Calculated properties

| compound | symmetry | system | measured | functional | remark | result |
|---|---|---|---|---|---|---|
| Ga2BAs3 | Imm2 | - | - | PBE | - | lattice parameter a 3.821 Å; b 11.52 Å; c 5.513 Å; theoretical density 5.133 g/cm^3; average nearest-neighbor distance 2.236 Å; shortest As–X distance (X in the first shell) 2.094 Å |
| NiZnTi$_{2}$O$_{6}$ | R3, No. 146 | -2% [1-100] uniaxial strain | - | PBEsol | - | lattice parameter a 4.971 Å; c 13.78 Å; theoretical density 5.263 g/cm^3; average nearest-neighbor distance 1.895 Å; shortest Zn–X distance (X in the first shell) 1.999 Å; distance from Zn to its farthest first-shell neighbor 2.230 Å |
| ordered Ga$_{0.75}$Al$_{0.25}$As | P3m1, No. 156 | under 3 GPa | - | PBE | - | lattice parameter a 4.004 Å; c 13.18 Å; theoretical density 4.861 g/cm^3; average nearest-neighbor distance 2.456 Å; shortest Al–X distance (X in the first shell) 2.449 Å; distance from Al to its farthest first-shell neighbor 2.459 Å |
| Ti$_{3}$Hf$_{2}$C$_{2}$N$_{3}$ | R3m, No. 160 | - | - | PBE | - | lattice parameter a 3.134 Å; c 38.03 Å; theoretical density 8.728 g/cm^3; average nearest-neighbor distance 2.189 Å; shortest Ti–X distance (X in the first shell) 2.150 Å; distance from Ti to its farthest first-shell neighbor 2.204 Å |
| Tb$_{11}$Cr$_{4}$In$_{9}$ | Cmmm, No. 65 | - | - | PBE | - | lattice parameter a 14.71 Å; b 22.09 Å; c 3.722 Å |
| VMoO5 | P4/n | - | a = 6.608, c = 4.265 Å | PBE+U | - | lattice parameter a 6.743 Å; c 4.613 Å |
| FePt2Mn | Pmmm | -3% uniaxial strain along [010] | - | PBEsol | - | lattice parameter a 2.759 Å; b 3.553 Å; c 5.509 Å; theoretical density 15.40 g/cm^3; average nearest-neighbor distance 2.634 Å; shortest Pt–X distance (X in the first shell) 2.630 Å |
| Cs2Pt | P63/mmc | - | - | PBEsol | doubtful | lattice parameter a 5.656 Å; average nearest-neighbor distance 3.440 Å |
| ordered In$_{0.6}$Ga$_{0.4}$As | R3m, No. 160 | - | - | r2SCAN | - | lattice parameter a 4.197 Å; c 51.53 Å; theoretical density 5.440 g/cm^3; average nearest-neighbor distance 2.529 Å; shortest In–X distance (X in the first shell) 2.602 Å; distance from In to its farthest first-shell neighbor 2.646 Å |
| MnAs$_{2}$O$_{6}$ | P-31m, No. 162 | - | a = 4.796, c = 4.692 Å (neutron powder diffraction) | PBE | - | lattice parameter a 4.885 Å; c 4.737 Å; theoretical density 5.102 g/cm^3; average nearest-neighbor distance 1.908 Å; shortest As–X distance (X in the first shell) 1.868 Å; distance from As to its farthest first-shell neighbor 1.868 Å |
| Ru$_{5}$Ni$_{3}$ | Im-3m, No. 229 | - | - | PBEsol | - | lattice parameter a 5.843 Å; theoretical density 11.34 g/cm^3; average nearest-neighbor distance 2.530 Å |
| C | Fd-3m | - | a = 3.567 Å (diamond, 298 K, recovered after high-pressure laser heating, powder XRD), density 3515 kg/m³ (diamond, CVD diamond) | LDA | - | lattice parameter a 3.533 Å; theoretical density 3.619 g/cm^3; average nearest-neighbor distance 1.530 Å |
| Ruddlesden-Popper barium orthostannate | - | under biaxial strain of +1.5% in the (001) plane | Ba2SnO4 (I4/mmm): density 6.4 g/cm³ (nanostructure, experimental, nanocrystalline powder, hydrostatic in toluene); unstrained Ba2SnO4 (I4/mmm): a = 4.13, c = 13.27 Å (diffraction) | PBEsol | - | lattice parameter a 4.226 Å; c 13.14 Å; theoretical density 6.475 g/cm^3; average nearest-neighbor distance 2.231 Å; shortest O–X distance (X in the first shell) 2.057 Å; distance from O to its farthest first-shell neighbor 2.113 Å |
| ordered CuIn$_{0.5}$Al$_{0.5}$O$_{2}$ | P-3m1, No. 164 | - | - | PBE | - | lattice parameter a 3.110 Å; c 11.64 Å; theoretical density 5.668 g/cm^3; average nearest-neighbor distance 1.916 Å; shortest O–X distance (X in the first shell) 1.858 Å; distance from O to its farthest first-shell neighbor 2.012 Å |
| Ba$_{2}$Ru$_{2}$N$_{3}$F$_{3}$ | Fmm2, No. 42 | -1.6% [100] uniaxial strain | - | PBE | - | lattice parameter a 7.632 Å; b 14.10 Å; c 7.255 Å; theoretical density 4.898 g/cm^3; average nearest-neighbor distance 2.230 Å; shortest Ru–X distance (X in the first shell) 1.740 Å |
| Cs2LiVO4 | Cmc21 | - | a = 6.105, b = 12.226, c = 8.155 Å (diffraction, on the paper's own axes) | PBE+U | - | lattice parameter a 6.119 Å; b 12.54 Å; c 8.323 Å |
| Sc$_{2}$GeHfO$_{7}$ | Cm, No. 8 | under biaxial strain of +2% in the (001) plane | - | r2SCAN | - | lattice parameter a 6.734 Å; b 8.965 Å; c 5.154 Å; theoretical density 4.955 g/cm^3; average nearest-neighbor distance 1.884 Å; shortest Ge–X distance (X in the first shell) 1.733 Å |
| LiFeP$_{2}$O$_{7}$ (lithium iron(III) pyrophosphate) | P2$_{1}$, No. 4 | under biaxial strain of -1.5% in the (001) plane | LiFeP2O7 (P21): a = 4.809, b = 8.057, c = 6.928 Å (neutron powder diffraction, on the paper's own axes) | PBEsol | - | lattice parameter a 4.787 Å; b 7.991 Å; c 7.064 Å; theoretical density 3.085 g/cm^3; average nearest-neighbor distance 1.605 Å; shortest O–X distance (X in the first shell) 1.518 Å |
| ordered In$_{0.5}$Al$_{0.5}$N | P3m1, No. 156 | -0.5% [0001] uniaxial strain | - | PBEsol | - | lattice parameter a 3.312 Å; c 5.421 Å; theoretical density 5.476 g/cm^3; average nearest-neighbor distance 1.951 Å; shortest In–X distance (X in the first shell) 2.093 Å; distance from In to its farthest first-shell neighbor 2.172 Å |
| GaAlAsSb | Pmm2 | - | - | PBEsol | - | lattice parameter a 4.179 Å; b 4.179 Å; c 5.913 Å; theoretical density 4.718 g/cm^3; average nearest-neighbor distance 2.526 Å |
| KGdMo$_{2}$O$_{8}$ (potassium gadolinium molybdate) | P-1, No. 2 | - | - | PBE+U | - | lattice parameter a 5.362 Å; b 7.028 Å; c 10.86 Å |
| In7NP3As3 | Imm2 | +0.75% biaxial strain in the (001) plane | - | PBEsol | - | lattice parameter a 4.175 Å; b 4.178 Å; c 40.07 Å; theoretical density 5.395 g/cm^3; average nearest-neighbor distance 2.511 Å; shortest As–X distance (X in the first shell) 2.602 Å |
| Sn$_{3}$S$_{2}$Se | P-3m1, No. 164 | +1% [11-20] uniaxial strain | - | PBEsol | - | lattice parameter a 4.115 Å; c 10.02 Å; theoretical density 5.609 g/cm^3; average nearest-neighbor distance 2.891 Å; shortest S–X distance (X in the first shell) 2.877 Å; distance from S to its farthest first-shell neighbor 2.887 Å |
| SnHgSe$_{2}$ | P-6m2, No. 187 | - | - | rev-vdW-DF2 | - | lattice parameter a 4.290 Å; c 16.76 Å; theoretical density 5.934 g/cm^3; average nearest-neighbor distance 2.706 Å |
| LaCu$_{2}$ | P6/mmm, No. 191 | under 3 GPa | LaCu2 (AlB2 type, P6/mmm) at ambient pressure: a = 4.346, c = 3.807 Å (X-ray powder diffraction) | PBEsol | - | lattice parameter a 4.241 Å; c 3.655 Å; theoretical density 7.756 g/cm^3; average nearest-neighbor distance 2.651 Å; shortest Cu–X distance (X in the first shell) 2.449 Å; distance from Cu to its farthest first-shell neighbor 2.449 Å |
| BSb (boron antimonide) | - | freestanding sheet | - | PBEsol | - | lattice parameter a 3.701 Å; average nearest-neighbor distance 2.137 Å; separation of the outermost nuclei along the surface normal 0.000 Å; shortest Sb–X distance (X in the first shell) 2.137 Å; distance from Sb to its farthest first-shell neighbor 2.137 Å |
| DyLaNi$_{2}$C$_{4}$ | Amm2, No. 38 | under biaxial strain of +2.4% in the (001) plane | - | PBEsol | - | lattice parameter a 7.671 Å; b 4.617 Å; c 5.865 Å; theoretical density 7.464 g/cm^3; average nearest-neighbor distance 1.843 Å; shortest Ni–X distance (X in the first shell) 1.947 Å |
| rhombohedral barium titanate | R3m, No. 160 | - | a = 5.657, c = 6.957 Å (diffraction); BaTiO3 (P4mm): density 6 g/cm³ (300 K) | PBE | - | lattice parameter a 5.748 Å; c 7.097 Å; theoretical density 5.720 g/cm^3; average nearest-neighbor distance 2.058 Å; minimum nearest-neighbour distance for Ti 1.872 Å |
| GeSc$_{2}$Se$_{2}$Te$_{2}$ | R-3m, No. 166 | under 3 GPa | - | PBE+D3(BJ) | - | lattice parameter a 3.681 Å; c 44.45 Å; theoretical density 5.498 g/cm^3; average nearest-neighbor distance 2.651 Å; shortest Te–X distance (X in the first shell) 2.767 Å; distance from Te to its farthest first-shell neighbor 2.767 Å |
| Co$_{2}$Ag$_{2}$AlAs | P3m1, No. 156 | +4.5% [0001] uniaxial strain | - | PBE | - | lattice parameter a 4.004 Å; c 6.811 Å; theoretical density 7.649 g/cm^3; average nearest-neighbor distance 2.444 Å; shortest Al–X distance (X in the first shell) 2.314 Å; distance from Al to its farthest first-shell neighbor 2.314 Å |
| Ti$_{2}$NbVO$_{8}$ | Cmm2, No. 35 | under 3 GPa | - | PBEsol | - | lattice parameter a 6.499 Å; b 6.529 Å; c 5.901 Å; theoretical density 4.876 g/cm^3; average nearest-neighbor distance 1.944 Å; shortest Nb–X distance (X in the first shell) 1.964 Å |
| GdCo5 | P6/mmm | -3% uniaxial strain along [0001] | unstrained GdCo5 (CaCu5 type, P6/mmm): density 8.8 g/cm³; unstrained GdCo5 (P6/mmm): a = 4.979 Å (300 K) | PBE | - | lattice parameter a 4.993 Å; c 3.835 Å; theoretical density 9.064 g/cm^3; average nearest-neighbor distance 2.480 Å; shortest Co–X distance (X in the first shell) 2.399 Å; distance from Co to its farthest first-shell neighbor 2.496 Å |